DFT results

According to GGA-PBE, a 2D slab of ordered GaSe₀.₅S₀.₅ has a mean 2D Young's modulus of 71.67 N/m.
At the PET-MAD-S 1.6 (machine-learned potential) level, Pb₃Sn (space group #115) (remark: without LO-TO splitting) shows a maximum zone-center phonon frequency (no LO-TO splitting) of 148 cm-1.
According to GGA-PBE, AlMoN₂ (space group #164) (at a pressure of 3 GPa) has a volume of 9.2 Å³ per atom.
According to GGA-PBEsol, WS₃ (space group #74) ((010)-plane biaxial strain: +1%) has a DOS within ~0.2 eV of EF of 0.571 states/eV per atom, a ΔE vs. the undeformed cell of 1.944 meV atom⁻¹ and a mean in-plane stress (negative in compression) of 1.859 GPa.
At the GGA-PBEsol level, Ni2PtCuAl2 (space group P-4m2) shows a volume of 15.0 Å³ per atom.
According to GGA-PBE, ScInSi2O7 (space group C2) (+0.75% shear strain between [010] and [001]) has a conduction-band effective mass of 0.55 mₑ.
At the PET-MAD-S 1.6 (machine-learned potential) level, W2MoN3 (space group P-6m2) (+2% biaxial strain in the (0001) plane) shows a lowest optical phonon frequency at Γ (imaginary shown as negative) of 58.36 cm-1.
According to PBE+D3(BJ), La5In3 (space group P63/mcm) (remark: doubtful: it relaxed to a cell whose proportions differ from the given one's by over 8%) has a DOS within ~0.4 eV of EF of 1.425 states/eV per atom.
According to GGA-PBEsol, hcp Hf (space group #194) (remark: without LO-TO splitting) has a maximum zone-center phonon frequency (no LO-TO splitting) of 105 cm-1.
According to r²SCAN, Ca₃SnSe₄ (space group #47) has a formation energy per atom of -1.82 eV per atom.
According to PET-OMat-S (machine-learned potential), ScBN2 (space group P3m1) (remark: without LO-TO splitting) has a maximum zone-center phonon frequency (no LO-TO splitting) of 1066 cm-1.
According to GGA-PBEsol, Ag₃SnP₇ (space group #11) ((001)-plane biaxial strain: +1%) has a volume of 19.7 Å³ per atom. Experimentally, unstrained Ag3SnP7 (P21/m) has a volume of 19.82 Å³/atom (diffraction).
At the GW (G₀W₀@PBE) level, tetragonal perovskite PbTiO₃ shows a theoretical lowest direct band-gap energy E_dir of 4.545 eV.
At the WC level, LaCuOS (space group #129) (-1.5% strain applied along the [110] axis) shows a ΔE vs. the undeformed cell of 1.516 meV atom⁻¹ and a uniaxial stress σ (positive in tension) of -1.969 GPa.
According to GW (G₀W₀@PBE), tetragonal BaTiO₃ has a theoretical lowest direct band-gap energy E_dir of 3.656 eV. In the lab, it shows a smallest direct gap of 3.05 eV (298 K, optical absorption).
According to SevenNet-l3i5+D3(BJ) (machine-learned potential), ScLuO₃ (space group #167) (remark: without LO-TO splitting) has a maximum zone-center phonon frequency (no LO-TO splitting) of 632 cm-1.
According to GGA-PBEsol, Mg2SSe (space group P3m1) (at 2 GPa) has a theoretical energy band gap of 2.95 eV.
At the SevenNet-l3i5 (machine-learned potential) level, Os₂BSb (space group #4) (remark: doubtful: it relaxed to a cell whose proportions differ from the given one's by over 8%) shows a Voigt–Reuss–Hill shear modulus of 53.47 GPa, a Hill Young's modulus EH of 145.6 GPa, an isotropic Poisson ratio (VRH) of 0.362, a polycrystalline longitudinal sound velocity of 4.293 km/s, a vt (polycrystal) of 1.998 km/s and an elastic Debye temperature θD of 266.4 K.
At the GFN1-xTB (tight binding) level, Ga5P2As2Sb (space group R3m) shows a Voigt–Reuss–Hill shear modulus of 26.90 GPa and a Hill Young's modulus EH of 70.32 GPa.
According to PET-OMat-S (machine-learned potential), ZrMoN2 (space group P-6m2) has a C44 of 83.93 GPa, an isotropic Poisson ratio (VRH) of 0.339, a polycrystalline longitudinal sound velocity of 7.011 km/s, a vt (polycrystal) of 3.457 km/s and an elastic Debye temperature θD of 493.1 K.
According to GGA-PBEsol, w-AlN (-1.6% strain applied along the [112̄0] axis) has a conduction-band effective mass of 0.30 mₑ.
At the GGA-PBE level, MgHfFe₂Pt₂ (space group #44) ((001)-plane biaxial strain: -1%) shows a volume of 15.6 Å³ per atom.
At the SCAN level, YbMg2SbBi (space group P3m1) (-2.25% uniaxial strain along [0001]) shows a volume of 28.1 Å³ per atom.
At the r²SCAN level, cubic La₂O₃ ((111) in-plane biaxial strain of +2.4%, no out-of-plane cell relaxation) shows a lowest optical phonon frequency at Γ (imaginary shown as negative) of 78.61 cm-1, an ε∞ (isotropic average) of 3.945, a mean long-wavelength refractive index of 1.986 and a linear birefringence (e-ray index minus o-ray index) of 0.010. In experiments on unstrained La2O3 (P-3m1), the electronic permittivity is 4 (from refractive index squared). In experiments on unstrained La2O3 (phase not stated), the refractive index is 1.88 (at 525 nm, approximate, for 500-550 nm).
At the PET-MAD-S 1.6 (machine-learned potential) level, SrPd₂As₂ (space group #139) (at a pressure of 2 GPa) (remark: without LO-TO splitting) shows a maximum zone-center phonon frequency (no LO-TO splitting) of 208 cm-1.
According to HSEsol, sulvanite-type Cu₃NbS₄ (-1% strain applied along the [001] axis) has a theoretical lowest direct band-gap energy E_dir of 3.137 eV.
At the HSE06@PBE level, Al₃B₅N₈ (space group #8) (-2% strain applied along the [100] axis) shows a theoretical energy band gap of 4.53 eV.
According to LDA, Na2SiO3 (space group Cmc21) (remark: doubtful: it includes the strain energy of another functional's geometry) has a formation energy per atom of -2.58 eV per atom. Experiment gives it a formation enthalpy of -1518.8 kJ/mol (298 K).
According to GGA-PBE, ordered PbCdS₀.₅Se₁.₅ (space group #6) has a volume of 25.9 Å³ per atom.
At the r²SCAN level, VNbSiN (space group #160) (at a pressure of 3 GPa) shows a volume of 12.4 Å³ per atom.
At the GGA-PBE level, alpha-NaAlO2 (space group R-3m) (-2.4% biaxial strain in the (0001) plane) shows a lattice parameter a of 2.830 Å, a c-axis lattice parameter of 16.20 Å, a D_calc of 3.634 g/cc, an average nearest-neighbor distance of 2.031 Å, a minimum first-shell distance around O of 1.929 Å and a maximum first-shell O–neighbour separation r_max of 1.929 Å. In the lab, NaAlO2 (α-NaFeO2 type, R-3m) shows a = 2.868, c = 15.88 Å (high-pressure form, synthesised at 110 kbar and 900 C) and a density of 3.61 g/cm³ (high-pressure form, synthesised at 110 kbar and 900 C).
At the GGA-PBEsol level, Y₂NBr₃ (space group #72) shows a conduction-band effective mass of 1.02 mₑ.